Calculated properties

* PuCuBr5 (C2/c, monoclinic): r²SCAN+rVV10 magnetic moment per atom 0.57 μ_B/atom
* Rh2TiP12 (C2/c, monoclinic): r2SCAN meta-GGA magnetic moment per atom 0.03 μ_B/atom
* OsBaK2O4 (I-4m2, tetragonal): r2SCAN meta-GGA magnetic moment per atom 0.25 μ_B/atom
* Pu2PbTl3Te6 (C2/m, monoclinic): r²SCAN+rVV10 magnetic moment per atom 0.00 μ_B/atom
* VFeCoSi (F-43m): r2SCAN meta-GGA magnetic moment per atom 0.49 μ_B/atom [experiment: VFeCoSi (alloy, Fm-3m): saturation moment per atom 0.525 μB (film, 10 K, saturation magnetisation)]
* CuRu3Sc2 (R-3m, rhombohedral): r2SCAN meta-GGA magnetic moment per atom 0.15 μ_B/atom
* Pt5Co (Amm2, orthorhombic): r2SCAN meta-GGA magnetic moment per atom 0.00 μ_B/atom
* Pa2FeCdO8 (I-4, tetragonal): r2SCAN meta-GGA magnetic moment per atom 0.00 μ_B/atom
* AgCa4O5 (I4/m, tetragonal): r2SCAN meta-GGA magnetic moment per atom 0.02 μ_B/atom
* Co2CaSi2N (I4/mmm, tetragonal): r2SCAN meta-GGA magnetic moment per atom 0.11 μ_B/atom
* Nb6CsI11 (P6_322, hexagonal): r²SCAN+rVV10 magnetic moment per atom 0.00 μ_B/atom
* CoMn5LiP4 (Amm2, orthorhombic): r2SCAN meta-GGA magnetic moment per atom 1.08 μ_B/atom
* GdMoN3 (C2/c): r2SCAN meta-GGA magnetic moment per atom 0.00 μ_B/atom
* Cr2TlCs3Br9 (P-3m1, trigonal): r²SCAN+U+rVV10 magnetic moment per atom 0.00 μ_B/atom
* PaNiCsS3 (P2_1/m, monoclinic): r²SCAN+rVV10 magnetic moment per atom 0.01 μ_B/atom
* ZnIrFeTa (F-43m, cubic): r2SCAN meta-GGA magnetic moment per atom 0.00 μ_B/atom